Computed values

Crystal, Space group, System, Method, Remark, Result, measured
Ba4HfZrPb2O12, I4/mmm, -, hybrid DFT (HSE06), doubtful: it includes the strain energy of another functional's geometry, "E_mix (ref. Ba₂ZrPbO₆ and Ba₂HfPbO₆, both P4/mmm) -0.215 meV atom⁻¹", -
GeS2, P42/nmc, "sheet, 3 layers", r²SCAN+D3(BJ), -, ionization potential (IP) 5.9 eV, -
PtPdGe2, Pmn21, "neutral O interstitial, 32-atom cell, from the pure elements", DFT (r2SCAN), doubtful: it includes the strain energy of another functional's geometry, formation enthalpy 0.6 eV, -
HfSe₆TaZr, -, "Va_Se⁰ defect (next to 1 Hf and 2 Zr) in a sheet, cell size N_atoms = 27", DFT (PBEsol), -, vertical height h between the lowest and highest atoms 3.459 Å; mean radial displacement of the defect's first coordination shell (positive outward) 0.358 Å; largest displacement magnitude among host-lattice atoms 0.448 Å, -
AgAl₂Co, P4/mmm, -, DFT (LDA), -, magnetic moment 0.1 μB/atom, -
C₄SiW₃, P4̄3m, -, DFT (PBE), -, formation energy 0.4 eV atom⁻¹, -
Cs2CdSeSO6, R3m, -, DFT (PBEsol), doubtful, hole conductivity effective mass (directional harmonic mean) 6.535 m₀, -
Al2NP, P3m1, "(11-20) surface, 5.2 Å film", hybrid DFT (HSE06), -, calculated E_gap 2.3 eV, -
AlAsPTl, P3m1, "(112̄0) facet, d_slab = 12.3 Å", DFT (r2SCAN), -, EA 4.2 eV, -
CSi₃, P4̄m2, -, GFN1-xTB (tight binding), -, electronic density of states near the Fermi level (within about 0.4 eV) 0.104 states/eV per atom, -
Cd₃MgS₆Zn₂, P3m1, "Al_Zn defect (site 2 of 2), 1 out of 6", DFT (PBE), -, unit-cell parameter a 4.062 Å; c lattice constant 20.01 Å; average distance from the dopant site to its 4 nearest neighbors 2.337 Å; change in cell volume per atom 1.151 %, -
GaAl5N3As3, P3m1, "neutral Al-on-As antisite (next to 1 Al and 3 Ga), 48-atom cell", DFT (r2SCAN), -, electronic density of states near the Fermi level (within about 0.4 eV) 0.069 states/eV per atom, -
Ge₃N₄, I4̄3d, "Fᵢ⁰ defect, supercell size: 28 atoms, chemical potential limit: N-rich", RPBE, doubtful: it includes the strain energy of another functional's geometry, formation enthalpy 1.4 eV, -
FeNi, Pmmn, "(100) facet, d_slab = 3.8 Å", DFT (r2SCAN), -, magnetic moment 1.9 μB/atom, -
γ-GaSe, R3m, "Va_Ga⁰ defect (site 1 of 2), cell size N_atoms = 28", vdW-DF-C09, doubtful, M_tot per cell 0.243 μB; largest local spin magnetic moment μ_spin 0.070 μB, -
AgLiS, Cmcm, "(100) surface, 6.8 Å film", DFT (PBE), -, calculated E_g^dir 2.373 eV, -
WMo6, R-3, "(11-20) surface, 11.7 Å film", DFT (PBEsol), -, E_surf 3.3 J m-2, -
Si₄Ti₃V, Pmmm, "Mn_Ti defect (site 2 of 3), 16.7% Mn doping", DFT (r2SCAN), doubtful, M_tot per cell 2.277 μB, -
ordered In₀.₂₅Ga₀.₇₅Te, P3m1, "Pb_In defect, 1 out of 4", PBE+D3(BJ), -, unit-cell parameter a 4.131 Å; c lattice constant 16.93 Å; average distance from the dopant site to its 4 nearest neighbors 2.913 Å; change in cell volume per atom 0.527 %, -
S₃SeTaW, P3m1, "Sb_S defect (site 2 of 3), 1 out of 12", rev-vdW-DF2, doubtful, electronic density of states near the Fermi level (within about 0.4 eV) 0.484 states/eV per atom, -
LiMnAs, P4/nmm, -, MACE-MPA-0 (machine-learned potential), not the ground state, volume 16 Å^3/atom, -
HfZr3O8, Immm, "(010) surface, 10.4 Å film", DFT (PBEsol), -, ionization potential (IP) 7.1 eV, -
ordered In₀.₃₇₅Ga₀.₃₇₅Al₀.₂₅N, Cm, "Va_In⁰ defect (site 3 of 3), cell size N_atoms = 32", DFT (PBE), -, M_tot per cell 3 μB; largest local spin magnetic moment μ_spin 0.540 μB, -
GaGeTe, -, "Va_Ga⁰ defect in a sheet, cell size N_atoms = 24", DFT (PBE), doubtful, work function φ 4.5 eV, -
GeP, C2/m, -, PBE+D3(BJ), -, unit-cell parameter a 14.46 Å; b 3.683 Å; c lattice constant 8.979 Å; mass per unit volume 4.352 g/cm^3; avg. NN distance r_NN 2.368 Å; angle between the a and c axes of the conventional cell 97.39 °, "a = 15.195, b = 3.634, c = 9.194 Å (single crystal, single-crystal X-ray diffraction, on the paper's own axes); GeP (tetragonal high-pressure phase (distorted NaCl), quenched, I4mm): density 4.9 g/cm³ (X-ray density)"
diamond cubic Si, Fd3̄m, "(110) facet, hydrogen-terminated film, 5.8 Å thick", DFT (LDA), -, surface energy γ relative to the bulk crystal and gas-phase H₂ 0.037 J m-2, -
InGaAsBi, R3m, "(11-20) surface, 8.9 Å film", DFT (PBE), -, E_surf 0.3 J m-2, -
In, Fm3̄m, "Hg_In defect, 1 out of 27", DFT (LDA), -, electronic density of states near the Fermi level (within about 0.4 eV) 0.436 states/eV per atom, -
ordered CoGe₀.₅Si₀.₅, P2₁, "Va_Ge⁰ defect (next to 7 Co, 3 Ge and 3 Si), cell size N_atoms = 32", DFT (PBEsol), "doubtful: the moment doesn't fit the electron count, so bands are partly filled on this k-mesh", M_tot per cell 3.349 μB; largest local spin magnetic moment μ_spin 0.548 μB, -
AsO₈PSc₂, I4̄m2, "P_As⁰ defect, 48-atom cell, chemical potentials of the pure elements", MACE-MPA-0 (machine-learned potential), -, formation enthalpy -4.0 eV, -
Pt₄Ru, I4/mmm, "(110) facet, d_slab = 3.9 Å", DFT (PBE), -, avg. NN distance r_NN 2.630 Å; distance between the top and bottom atomic planes of the slab 1.963 Å; separation of the closest pair of atoms 2.440 Å, -
PtSeTe, P3m1, -, vdW-DF-C09, doubtful, electronic density of states near the Fermi level (within about 0.4 eV) 0.330 states/eV per atom, -